crystal & space group & system & functional & remark & result & measured \\
\hline
F-43m ZnTe(100) on I-42d MgGeAs2(001) & - & - & r²SCAN+rVV10 with HSE06 band edges & not checked against measurements & valence band step from MgGeAs$_{2}$ to ZnTe 0.35 eV; conduction band step from MgGeAs$_{2}$ to ZnTe 0.87 eV & - \\
bilayer of AgTe & - & - & r²SCAN+rVV10 & this method failed a lab check: work of separation & separation energy per unit area 0.375 J/m^2 & - \\
RuAl$_{2}$(101) (Fddd) covered by HfZrO$_{4}$(001) (P2$_{1}$) [ferroelectric hafnia (100)] & - & - & r²SCAN+rVV10 with HSE06 band edges & - & valence band step from RuAl$_{2}$ to HfZrO$_{4}$ -4.54 eV; conduction band step from RuAl$_{2}$ to HfZrO$_{4}$ 0.59 eV & - \\
BePd/6H-SiC(0001) Schottky junction & - & - & DFT-r2SCAN & - & interface energy 1.63 J/m^2 & - \\
TaRu/α-Ga$_{2}$O$_{3}$(11$\bar{2}$0) Schottky junction & - & - & r²SCAN with HSE06 band edges & this method failed its lab check & electron injection barrier 0.72 eV; hole injection barrier 3.90 eV & - \\
BaTiO$_{3}$(100) (Amm2) with a Co(100) (Fm$\bar{3}$m) overlayer & - & - & r²SCAN+rVV10 & this method failed a lab check: work of separation & work of separation per unit area 2.00 J/m^2 & - \\
RbF(100) (Fm$\bar{3}$m) with a GaSb(100) (F$\bar{4}$3m) overlayer & - & - & r²SCAN+rVV10 & - & work of separation per unit area 0.35 J/m^2; shortest interatomic distance across the interface 1.91 Å; interface dipole Δ 1.86 eV & - \\
film of ZrSiS(001) (P4/nmm) on Ba$_{2}$SnO$_{4}$(001) (I4/mmm) & - & - & r²SCAN+rVV10 with HSE06 band edges & this method failed a lab check: a barrier's change between two metals on one substrate & electron injection barrier 3.43 eV; hole injection barrier 0.99 eV & - \\
ErAu$_{2}$/3C-SiC(001) Schottky junction & - & - & DFT-r2SCAN & - & interface energy 1.94 J/m^2 & - \\
film of Pb(111) on TiSi(210) & - & - & r²SCAN+rVV10 & - & interface separation energy 1.16 J/m^2; metal–substrate work of adhesion W$_{a}$ (not exceeding 2σ_metal) 0.93 J/m^2; θ$_{c}$ 0 degrees; metal–substrate distance 2.32 Å & - \\
Al3Sc(111) on NaF(110) (rock salt structure) & - & - & r²SCAN+rVV10 & - & metal–substrate distance 2.24 Å & - \\
Ir(001) on HfO2(−111) (baddeleyite structure) & - & - & r²SCAN+rVV10 & - & metal–substrate distance 1.57 Å & - \\
AgAlSe$_{2}$(101) (I$\bar{4}$2d) with a PtGe$_{2}$(101) (Pnnm) overlayer & - & - & r²SCAN+rVV10 & - & shortest interatomic distance across the interface 2.46 Å; interface dipole Δ -0.39 eV & - \\
monolayer SnSe2 on Td-MoTe2 & - & - & r²SCAN+rVV10 with HSE06 band edges & this method failed a lab check: a barrier's change between two contacts, against spectra & electron injection barrier 0.193 eV; hole injection barrier 1.242 eV & - \\
R3m BaTiO3(11-20) on Fm-3m PbTe(110) & - & - & r²SCAN+rVV10 with HSE06 band edges & - & valence band step from PbTe to BaTiO$_{3}$ -2.70 eV & - \\
R-3m Y2C(0001) on P4/mmm FePt(101) & - & - & r²SCAN+rVV10 & - & work of separation per unit area 3.62 J/m^2; shortest interatomic distance across the interface 2.78 Å; contact potential -0.76 eV & - \\
I-42d CuAlTe2(103) on I-42d AgAlSe2(103), fit 3 & - & - & r²SCAN+rVV10 & - & work of separation per unit interface area 1.37 J/m^2; shortest interatomic distance across the interface 2.41 Å; interface dipole Δ -0.25 eV & - \\
MgPdF$_{6}$(21$\bar{3}$$\bar{2}$) (R$\bar{3}$) with a BaNiF$_{6}$(11$\bar{2}$0) (R$\bar{3}$m) overlayer & - & - & r²SCAN+rVV10 & - & work of separation per unit area 0.59 J/m^2; shortest interatomic distance across the interface 2.04 Å; interface dipole Δ -1.37 eV & - \\
film of LaMg(111) (Pm$\bar{3}$m) on ZnSnF$_{6}$(01$\bar{1}$2) (R$\bar{3}$) & - & - & r²SCAN+rVV10 with HSE06 band edges & this method failed a lab check: a barrier's change between two metals on one substrate & electron injection barrier -0.03 eV; hole injection barrier 6.35 eV & - \\
CuTe/GaP(110) Schottky junction & - & - & r²SCAN with HSE06 band edges & this method failed its lab check & electron injection barrier 1.67 eV; hole injection barrier 0.56 eV & - \\
C(0001) (P6$_{3}$/mmc) with an Au(111) (Fm$\bar{3}$m) overlayer & - & - & r²SCAN+rVV10 & - & work of separation per unit area 0.51 J/m^2; shortest interatomic distance across the interface 3.44 Å; contact potential 1.05 eV & - \\
Li$_{2}$O(111) (Fm$\bar{3}$m) with a Ba$_{3}$P$_{4}$(110) (Fdd2) overlayer & - & - & r²SCAN+rVV10 & - & work of separation per unit area 0.38 J/m^2; shortest interatomic distance across the interface 2.49 Å; interface dipole Δ 0.63 eV & - \\
ZnO(10$\bar{1}$0) (P6$_{3}$mc) with an InTaO$_{4}$(010) (P2/c) overlayer & - & - & r²SCAN+rVV10 & - & work of separation per unit area 1.93 J/m^2; shortest interatomic distance across the interface 1.97 Å; interface dipole Δ -0.37 eV & - \\
PdSe$_{2}$(001) (Pbca) with a VN(100) (Fm$\bar{3}$m) overlayer & - & - & r²SCAN+rVV10 & this method failed a lab check: work of separation & work of separation per unit area 1.00 J/m^2 & - \\
Sn_Ga at the Pd(001)/GaAs(001) interface & - & 1.56×10¹⁴ cm⁻² & DFT-r2SCAN & a lone dopant may differ; an idealized interface; this method failed its lab check on Si and Ge & site energy when replacing gallium in the interior of GaAs, with the main interface site taken as zero 1.32 eV; energy at the Ga site in the seventh atomic layer of GaAs relative to the main interface site 1.01 eV; relative energy ΔE at the substitutional Ga site in the third atomic layer of GaAs (main interface site taken as zero) 0.45 eV; energy of the Ga-site substitutional defect in the first atomic layer on the GaAs side, relative to the primary interface site 0.00 eV & - \\
AuCu on AlSb(001) & - & - & DFT-r2SCAN & - & interface energy 0.36 J/m^2 & - \\
CdSe(110) (F$\bar{4}$3m) with a BP(110) (F$\bar{4}$3m) overlayer & - & - & r²SCAN+rVV10 & - & work of separation per unit area 0.65 J/m^2; shortest interatomic distance across the interface 2.06 Å; interface dipole Δ 0.06 eV & - \\
film of Au(111) on Bi$_{2}$O$_{3}$($\bar{1}$01) & - & - & r²SCAN+rVV10 with HSE06 band edges & - & electron injection barrier 2.16 eV & - \\
Pt(111) (Fm$\bar{3}$m) with a La$_{2}$SiO$_{5}$(010) (P2$_{1}$/c) overlayer, which rearranged & - & - & r²SCAN+rVV10 & this method missed its lab check & out-of-plane static permittivity of the film's bulk crystal 14.5; electronic contribution to the film material's bulk dielectric constant along the normal 3.65 & - \\
Cu$_{2}$O & Pn$\bar{3}$m, cubic & - & DFT-HSE06 & - & electronic band gap calculated with SOC 1.96 eV & band gap = 2.12 eV (cuprite, simple cubic, 300 K, time-resolved two-photon photoemission) \\
amorphous SiO$_{2}$/largely crystalline HfO$_{2}$ with an oxide layer whose cations are 75% B and 25% Ce & - & - & r²SCAN with HSE06's opening & a learned potential made the glass & calculated band gap of the slab 2.750 eV & - \\
MgNb$_{2}$O$_{6}$(100) (Pbcn) covered by GaN(11$\bar{2}$0) (P6$_{3}$mc) & - & - & r²SCAN+rVV10 with HSE06 band edges & - & valence band step from MgNb$_{2}$O$_{6}$ to GaN 1.99 eV; conduction band step from MgNb$_{2}$O$_{6}$ to GaN 0.01 eV & - \\